{"formula": "orthorhombic GeSi₉", "sg": "Imm2", "case": "[100]–[001] shear strain: +4.5%", "xc": "HSE06@PBE", "theoretical minimum vertical band gap [eV]": 1.301}
{"formula": "rutile titanium dioxide", "xc": "PBEsol", "theoretical minimum vertical band gap [eV]": 1.807, "experiment": "smallest direct gap = 3.2 eV (rutile)"}
{"formula": "monoclinic Sn₂Ge₂SeTe₃", "sg": "Cm", "case": "-0.75% [001] uniaxial strain", "xc": "HSE06@PBE", "theoretical minimum vertical band gap [eV]": 0.704}
{"formula": "trigonal Hg₂SSe", "sg": "P3m1", "xc": "PBE0", "remark": "doubtful: the run may have ended in a false, metastable or unconverged electronic or spin state", "theoretical minimum vertical band gap [eV]": 0.558}
{"formula": "hexagonal Rb₃Cl₂Br", "sg": "P-6m2", "xc": "PBEsol", "theoretical minimum vertical band gap [eV]": 4.131}
{"formula": "InGaSe2", "sg": "R3m", "case": "-1% biaxial strain in the (0001) plane", "xc": "HSE06@PBE", "theoretical minimum vertical band gap [eV]": 1.079}
{"formula": "trigonal SnHfSe₄", "sg": "P-3m1", "xc": "GW (G0W0@PBE)", "theoretical minimum vertical band gap [eV]": 1.569}
{"formula": "monoclinic Cd₆Se₅Te", "sg": "Cm", "case": "(100) biaxial strain, ε = -0.8%", "xc": "LDA", "theoretical minimum vertical band gap [eV]": 0.240}
{"formula": "tetragonal TiZrBa₂O₆", "sg": "P4/mmm", "case": "pressure: 8 GPa", "xc": "HSEsol", "theoretical minimum vertical band gap [eV]": 3.433}
{"formula": "WMoO6", "sg": "Imma", "case": "+3.6% shear strain between [010] and [001]", "xc": "PBE0@PBE", "theoretical minimum vertical band gap [eV]": 2.391}
{"formula": "orthorhombic BiSbTe₃", "sg": "Pnma", "xc": "PBE", "theoretical minimum vertical band gap [eV]": 0.418}
{"formula": "CuGaSe2", "sg": "P63/mmc", "case": "+1.5% biaxial strain in the (0001) plane", "xc": "PBEsol", "remark": "doubtful: the gap is so narrow that the bands may be crossed or inverted", "theoretical minimum vertical band gap [eV]": 0.229, "experiment": "unstrained CuGaSe2 (chalcopyrite, I-42d): band gap = 1.67 eV"}
{"formula": "fluorite calcium fluoride", "xc": "HSE06@PBE", "theoretical minimum vertical band gap [eV]": 9.798, "experiment": "smallest direct gap = 12.1 eV (far-UV reflectance)"}
{"formula": "fluorite-type SrCl2", "sg": "Fm-3m", "xc": "PW91", "theoretical minimum vertical band gap [eV]": 5.504, "experiment": "band gap = 7.5 eV (Cl K and L2)"}
{"formula": "LiScCoH5", "sg": "P4/nmm", "case": "+1.5% biaxial strain in the (001) plane", "xc": "LDA", "remark": "doubtful: the gap is so narrow that the bands may be crossed or inverted", "theoretical minimum vertical band gap [eV]": 0.111}
{"formula": "MoSSe", "sg": "P-6m2", "case": "+0.8% biaxial strain in the (0001) plane", "xc": "HSE06", "theoretical minimum vertical band gap [eV]": 1.140}
{"formula": "tetragonal HfZrO₄ (HZO)", "sg": "I4₁/a", "case": "(001) biaxial strain, ε = +4.5%", "xc": "HSE06@PBE", "theoretical minimum vertical band gap [eV]": 5.452}
{"formula": "ZnTe (zinc telluride)", "xc": "RPBE+U+SOC", "theoretical minimum vertical band gap [eV]": 1.111, "experiment": "band gap = 2.26 eV (bulk)"}
{"formula": "Cd3SeTe2", "sg": "P3m1", "case": "+2% uniaxial strain along [0001]", "xc": "HSE06@PBE", "theoretical minimum vertical band gap [eV]": 0.833}
{"formula": "tetragonal MgKAs", "sg": "P4/nmm", "case": "(100) biaxial strain, ε = -1.5%", "xc": "HSE06@PBE", "theoretical minimum vertical band gap [eV]": 1.888}
{"formula": "rhombohedral Na₂ClBr", "sg": "R-3m", "case": "(10-10) in-plane biaxial strain of +2%, no out-of-plane cell relaxation", "xc": "PBE+D3(BJ)", "theoretical minimum vertical band gap [eV]": 4.280}
{"formula": "trigonal Sc₂Ge₂Te₅", "sg": "P-3m1", "case": "+2% [1-100] uniaxial strain", "xc": "PBEsol0", "theoretical minimum vertical band gap [eV]": 1.597}
{"formula": "monoclinic CPb₂O₆", "sg": "C2", "xc": "HSE06@PBE", "theoretical minimum vertical band gap [eV]": 1.506}
{"formula": "orthorhombic TaScLa₂O₇", "sg": "Cmmm", "case": "lattice fixed to that of La₂LuTaO₇", "xc": "PBEsol", "theoretical minimum vertical band gap [eV]": 2.758}
{"formula": "orthorhombic SnAg₂BaS₄", "sg": "I222", "case": "[100]–[010] shear strain: +6.75%", "xc": "HSE06", "theoretical minimum vertical band gap [eV]": 1.669}
{"formula": "tetragonal AlYLa₂O₆", "sg": "P4/mmm", "case": "lattice fixed to that of La₂ScAlO₆", "xc": "PBEsol", "theoretical minimum vertical band gap [eV]": 1.302}
{"formula": "orthorhombic BaSnO₃ (barium stannate)", "sg": "Imma", "case": "+1.6% [001] uniaxial strain", "xc": "PBE+rVV10L", "theoretical minimum vertical band gap [eV]": 0.808, "experiment": "unstrained BaSnO3 (cubic perovskite, Pm-3m): smallest direct gap = 3.5 eV (approximate)"}
{"formula": "rhombohedral La₂Se₃ (lanthanum(III) selenide)", "sg": "R-3m", "xc": "PBE+D3(BJ)", "theoretical minimum vertical band gap [eV]": 2.093, "experiment": "La2Se3 (I-43d): band gap = 2.3 eV"}
{"formula": "tetragonal InBN₂", "sg": "P-4m2", "xc": "SCAN", "theoretical minimum vertical band gap [eV]": 1.077}
{"formula": "rhombohedral TaCo₃Li₂O₈", "sg": "R-3m", "case": "+2% [0001] uniaxial strain", "xc": "PBE", "theoretical minimum vertical band gap [eV]": 0.807}
{"formula": "hexagonal Y₂SSe₂", "sg": "P-6m2", "case": "(0001) biaxial strain, ε = +2%", "xc": "HSE06@PBE", "theoretical minimum vertical band gap [eV]": 2.566}
{"formula": "trigonal In₅BN₆", "sg": "P31m", "xc": "HSE06@PBE", "theoretical minimum vertical band gap [eV]": 1.172}